Simulation summary

| formula | symmetry | system | functional | remark | result | experiment |
|---|---|---|---|---|---|---|
| Hf2SSe3 | P-3m1 | sheet, 2 layers | HSE06@PBE | - | calculated electronic band gap 1.42 eV | bulk Hf2SSe3 (alloy, P-3m1): band gap 1.35 eV (300 K, optical absorption edge) |
| rhombohedral indium(II) selenide (InSe) | R3m | 2D slab, 2-layer slab | optB86b-vdW | - | IP 5.78 eV | - |
| Ta3Sn | Pm-3n | neutral Ta vacancy, 32-atom cell | LDA | - | mean outward NN displacement Δr around the defect 0.011 Å; largest displacement magnitude among host-lattice atoms 0.067 Å | - |
| SnSi5 | P3m1 | P substituting for Si (site 2 of 5), 1 in 20 | r2SCAN+rVV10 | - | calculated energy gap between occupied and unoccupied states 0.000 eV | - |
| B1 gadolinium(III) nitride | - | (001) surface, film thickness 12.2 Å | PBEsol | doubtful: it includes the strain energy of another functional's geometry | specific surface energy 0.98 J/m2 | - |
| ZnSnO3 | C2/m | - | PBEsol+D3 | - | calculated electronic band gap 0.56 eV | ZnSnO3 (R-3): band gap 3.7 eV (powder, optical absorption) |
| L10 AuAg | P4/mmm | - | PBE | - | electronic DOS in a window of about ±0.2 eV centered on the Fermi energy 0.246 states/eV per atom; avg. Fermi velocity v_F 11.47 10⁵ m/s | - |
| trigonal PbGe₂Si₉C₁₂ | P3m1 | - | PBEsol | - | effective mass of electrons 0.46 m_0 | - |
| rhombohedral ordered ZnS₀.₅Se₀.₅ | R3m | neutral antisite Zn on the S sublattice, 28-atom simulation cell, with respect to the elemental phases | PBE | - | defect formation enthalpy ΔH_f 4.54 eV | - |
| rhombohedral Li₂MgMn₃O₈ | R3̄m | neutral Li vacancy, 28 atoms per supercell | PBE | - | mean outward NN displacement Δr around the defect 0.047 Å; largest displacement magnitude among host-lattice atoms 0.067 Å | - |
| cubic ordered Sn₀.₃₇₅Si₀.₁₂₅Ge₀.₅ | P4̄3m | - | PET-MAD-S 1.6 (machine-learned potential) | - | B_0 55 GPa | - |
| tetragonal TiVO₄ | I4̄m2 | (100) surface, film thickness 5.6 Å | PBEsol | - | electronic DOS in a window of about ±0.2 eV centered on the Fermi energy 0.327 states/eV per atom; spin polarisation of the electronic states near the Fermi level 81.77 %; highest spin magnetic moment among all atomic sites 0.798 μB | - |
| HfZr2CN2 | P-3m1 | (10-10) surface, 11.2 Å film | PBE | - | electronic DOS in a window of about ±0.2 eV centered on the Fermi energy 0.304 states/eV per atom | - |
| rhombohedral Fe₂Co₃PtNi₂ | R3m | - | revPBE | doubtful: it includes the strain energy of another functional's geometry | mixing enthalpy with respect to R3m FeCo₂Ni and R3m FePt₂Ni 38.15 meV per atom | - |
| Ga2S3 | R-3c | (11-20) surface, 9.3 Å film | PBE | - | specific surface energy 0.30 J/m2 | - |
| rutile SnO2 | P42/mnm | (001) surface, 4.9 Å film | r2SCAN+rVV10 | - | electron affinity (EA) 5.75 eV | SnO2 (P42/mnm): electron affinity 4.3 eV |